Compound & Space group & System & Functional & Remark & Net magnetic moment [μB/atom] & measured \\
\hline
NaCrO$_2$ & C2/m & - & LDA & - & 0.00 & - \\
Sr$_2$TiMnO$_6$ & Fm$\bar{3}$m & -2.4% isotropic strain within the (001) plane & LDA & - & 0.30 & - \\
MnFeGe4 & I422 & -2% biaxial strain in the (100) plane & PBE & - & 0.43 & - \\
CoCuNiSn & F$\bar{4}$3m & - & PBEsol & - & 0.11 & - \\
HfVGeO$_6$ & P3m1 & external pressure of 10 GPa & HSE06 & - & 0.11 & - \\
Ti2CrCN2 & P3m1 & on the lattice of Ti2HfCN2 & PBE & - & 0.34 & - \\
MnFeNi$_2$ & Pmmm & uniaxially strained by -3.6% along [001] & RPBE & - & 1.78 & - \\
Sr2Mn6O13 & C2/m & - & PBE+U & - & 0.95 & - \\
FeCoB & Amm2 & uniaxially strained by +3% along [100] & PBE & - & 1.00 & - \\
CsCl-type ErZn & - & uniaxially strained by -2% along [110] & r2SCAN+D4 & - & 1.44 & - \\
Sr2Fe2O5 & Ima2 & spins ferromagnetic & r2SCAN & - & 1.04 & - \\
EuSr$_2$I$_6$ & C2/c & - & PBE+U & - & 0.78 & - \\
Ba2CoTl2O6 & Cm & - & r2SCAN & - & 0.25 & - \\
MoReTe4 & P-6m2 & - & r2SCAN & - & 0.16 & - \\
RuCu2 & Fm-3m & - & PBE & - & 0.60 & - \\
Ni2P2S3Se3 & R3 & - & LDA & - & 0.00 & - \\
Cr$_2$HfZrN$_4$ & P2/m & fixed Cr$_2$HfTiN$_4$ cell & r2SCAN & - & 0.51 & - \\
FeNi & Pm$\bar{3}$m & - & MS2 & - & 1.80 & Fe0.5Ni0.5 (alloy, Fm-3m): saturation moment per atom 1.69 μB (experimental value quoted from Swartzendruber et al.) \\
Ni & Fm-3m & +1.5% biaxial strain in the (001) plane & PBEsol & - & 0.66 & unstrained Ni (Fm-3m): saturation moment per atom 0.6 μB (bulk) \\
tetragonal rutile VO$_2$ & - & - & LDA & - & 0.00 & - \\
NaLiFe$_2$F$_6$ & Amm2 & uniaxially strained by -2% along [001] & LDA & - & 0.80 & - \\
GdPtHgCd & F$\bar{4}$3m & uniaxially strained by +2.4% along [111] & LDA+U & - & 1.81 & - \\
MoMn & R$\bar{3}$m & - & PBE & not the ground state & 0.81 & - \\
CoPd$_3$Ni$_2$ & Amm2 & +2% isotropic strain within the (001) plane & PBE & - & 0.75 & - \\